Pb₄H₈N₂S₂ in C2/c was studied in r2SCAN+rVV10, where its bulk modulus equals 14 GPa.

HgSn₂Pb₃Se₆ in C2/m was studied in r2SCAN, where its bulk modulus equals 40 GPa.

CdPd₈ in I4/mmm was studied in GFN1-xTB (tight binding), where its bulk modulus equals 120 GPa.

Au₄Cu₅Sc in C2/m was studied in SevenNet-0 (machine-learned potential), where its bulk modulus equals 124 GPa.

Within PBEsol, antimony trisulfide in P2₁/m is found to have a bulk modulus of 28 GPa. As measured, Sb2S3 (Pnma) has a bulk modulus of 26.9 GPa (pressure-volume equation of state).

AgLi₂Sr in Cmcm was studied in PET-OMat-S (machine-learned potential), where its bulk modulus equals 21 GPa.

WCr₆Si in Pm-3 was studied in SevenNet-0 (machine-learned potential), where its bulk modulus equals 229 GPa.

FrCsMnF5 in Pmmm (on the lattice of FrRbMnF5) was studied in HSE06, where its bulk modulus equals 28 GPa.

Within PET-OMat-S (machine-learned potential), AuAg2Se2 in C2/m (remark: doubtful: it relaxed to a cell whose proportions differ from the given one's by over 8%) is found to have a bulk modulus of 13 GPa.

Within SevenNet-l3i5 (machine-learned potential), VTa₂Hf₃N₆ in P3m1 is found to have a bulk modulus of 286 GPa.

Within PBEsol, Pd2PTe3 in P-3m1 is found to have a bulk modulus of 60 GPa.

Co₄CuNi₂Pt in P4mm was studied in MACE-MPA-0 (machine-learned potential), where its bulk modulus equals 198 GPa.

Ni₇PdPtFe₃ in Fmmm (Fmmm configuration, 100% heteroatomic pairs) was studied in PET-OMat-S (machine-learned potential), where its bulk modulus equals 156 GPa.

Within PBEsol, AgIr₅ in P4/mmm (in the unit cell of Ir₅Cu) is found to have a bulk modulus of 416 GPa.

hafnium monosulfide in P6₃/mmc was studied in LDA, where its bulk modulus equals 182 GPa.

Ti2Nb2C3 in R-3m was studied in PET-OMat-S (machine-learned potential), where its bulk modulus equals 209 GPa.

Within PBEsol, Al₂CoPd₆ in Fmmm (remark: not the ground state) is found to have a bulk modulus of 184 GPa.

Within PET-MAD-S 1.6 (machine-learned potential), CuZn₂La₂ in C2/m (remark: doubtful: it relaxed to a cell whose proportions differ from the given one's by over 8%) is found to have a bulk modulus of 48 GPa.

GaZnPd₂Y₄ in R-3m was studied in PBEsol, where its bulk modulus equals 85 GPa.

Ni₂Fe₅Mn in P4₂/mmc was studied in MEAM (force field), where its bulk modulus equals 166 GPa.

ErSb₂O₄Cl in P4/mmm was studied in MACE-MPA-0 (machine-learned potential), where its bulk modulus equals 89 GPa.

Within vdW-DF2, scandium antimonide in P6₃/mmc (initial structure: wurtzite) is found to have a bulk modulus of 46 GPa. Experimentally, ScSb (Fm-3m) has a bulk modulus of 58 GPa.

Ba₄P₂S in Fd-3m was studied in r2SCAN, where its bulk modulus equals 30 GPa.

Within r2SCAN, Hg₃MgTe₄ in P-4m2 is found to have a bulk modulus of 39 GPa.